* Sn2Rb2O3 (space group R-3m): DFT (PBE) highest zone-centre vibration of the computed cell 640.5 cm⁻¹
* LaGeSn (100) surface (space group I-4m2), 6.5 Å slab: DFT (PBE) mean distance to the nearest neighbour 2.862 Å, distance between the film's outermost nuclei 4.956 Å, shortest distance between two atoms 2.629 Å
* B2 CoTi (space group Pm-3m): SevenNet-0 (machine-learned potential) volume 13.2 Å³/atom
* CdSbS2Cl (space group Pnma): MS2 calculated band gap 1.87 eV
* wurtzite MgO (space group P63mc), (11-20) surface, 16.5 Å film: HSE06 hybrid DFT calculated band gap 4.72 eV [lab value: bulk MgO (NaCl type, Fm-3m): band gap = 8.0 eV]
* β-Sn (space group I4_1/amd): DFT-LDA volume 26.0 Å³/atom [lab value: volume = 27.06 Å³/atom (298 K, diffraction)]
* TiVGe4 (space group F222): DFT (PBEsol) formation energy -0.38 eV/atom
* NiFe4 (001) surface (space group I4/mmm), 21.3 Å slab: EAM (force field) surface energy 1.73 J/m2